DFT results

formula; symmetry; case; theory; remark; result; experiment
CdZn₂SSe₂; Cm, No. 8; [100] axis strained uniaxially by +3%; Stillinger-Weber (force field); -; "strain energy per atom 6.145 meV/atom; uniaxial tensile stress (negative in compression) 2.892 GPa"; -
NbGeAs; I4mm; -; HSE06 hybrid DFT; -; calculated band gap Eg 0.0 eV; -
KTlSeS; Ima2, No. 46; -; r2SCAN meta-GGA; -; "lowest q = 0 optical phonon frequency ν_opt (minus sign if imaginary) 42.57 cm⁻¹; relative permittivity εr (electronic contribution, averaged over directions) 5.990; orientationally averaged refractive index in the long-wavelength limit 2.447"; -
LaRhGe3; I4mm; on the lattice of LaCoGe3; r2SCAN+rVV10; -; density of states N(E) averaged over approximately EF ± 0.2 eV 0.293 states/eV per atom; -
PdTe₂; Pa-3, No. 205; -; DFT (PBEsol); -; incompressibility 92 GPa; PdTe2 (trigonal layered CdI2-type, P-3m1): bulk modulus = 62.9 GPa (powder, 300 K, high-pressure XRD)
BaPbSe₂; P4/mmm, No. 123; -; TASK; -; conduction-band effective mass 0.21 mₑ; -
CsLiHgS₂; I-4m2, No. 119; -; DFT (PBEsol); -; formation energy -0.9 eV atom⁻¹; -
NbPt; Amm2, No. 38; [001] axis strained uniaxially by -0.5%; DFT (PBEsol); without LO-TO splitting; maximum zone-center phonon frequency (no LO-TO splitting) 225 cm⁻¹; -
HfCo₃Al₂; P4/mmm, No. 123; -; rVV10; -; density of states N(E) averaged over approximately EF ± 0.2 eV 0.534 states/eV per atom; -
Ag₂TlPBr₆; R-3, No. 148; -; HSE06 hybrid DFT; -; calculated band gap Eg 2.6 eV; -
CsNa₂YCl₆; R3, No. 146; -; DFT-LDA; -; cell volume per atom 27 Å³ per atom; -
SrMgZn₂H₈; Cmmm, No. 65; -; HSE06 hybrid DFT; -; highest zone-center phonon frequency of the computed cell 1651 cm⁻¹; -
NaBa2AgBr6; R3; at 1 GPa; DFT (PBEsol); without LO-TO splitting; maximum zone-center phonon frequency (no LO-TO splitting) 192 cm⁻¹; -
MnPt₅; Cmmm, No. 65; -; r2SCAN+rVV10; -; magnetic moment 0.9 μB/atom; -
Y₂AlC; R-3m, No. 166; -; PET-OMat-S (machine-learned potential); -; "elastic constant C44 34.96 GPa; Voigt-Reuss-Hill Poisson ratio ν_VRH 0.235; polycrystalline longitudinal sound velocity 5.231 km s⁻¹; speed of sound (shear waves, polycrystal) 3.080 km s⁻¹; ΘD (elastic) 363.4 K"; -
RbC; Immm, No. 71; -; r2SCAN meta-GGA; without LO-TO splitting; maximum zone-center phonon frequency (no LO-TO splitting) 1870 cm⁻¹; -
ordered InP₀.₅As₀.₅; P3m1, No. 156; -1.2% biaxial strain parallel to (0001); HSEsol; -; calculated band gap Eg 0.7 eV; -
In₃AlP₃As; R3m, No. 160; keeping the In₃AlP₃Sb lattice; DFT (PBEsol); doubtful; "relative permittivity εr (electronic contribution, averaged over directions) 11.89; orientationally averaged refractive index in the long-wavelength limit 3.448"; -
ReB₃; R-3m, No. 166; -; r2SCAN meta-GGA; -; cell volume per atom 9 Å³ per atom; -
HfTiVN₃; P3m1, No. 156; -; HISS; without LO-TO splitting; maximum zone-center phonon frequency (no LO-TO splitting) 667 cm⁻¹; -
Zr₃Cu₂; I4/mmm, No. 139; at a pressure of 4 GPa; r2SCAN meta-GGA; -; density of states N(E) averaged over approximately EF ± 0.2 eV 0.710 states/eV per atom; -
In₂GaSb₃; I-4m2, No. 119; -; PET-OMAD-S (machine-learned potential); -; cell volume per atom 33 Å³ per atom; -
MgTl2SiSe4; I-42m; -1% biaxial strain in the (001) plane; PET-OMAD-S (machine-learned potential); -; "strain energy per atom 0.839 meV/atom; average in-plane normal stress (+ tensile, − compressive) -0.538 GPa"; -
ScRuCo2C; P4/mmm; -2% biaxial strain in the (001) plane; r2SCAN meta-GGA; -; cell volume per atom 11 Å³ per atom; -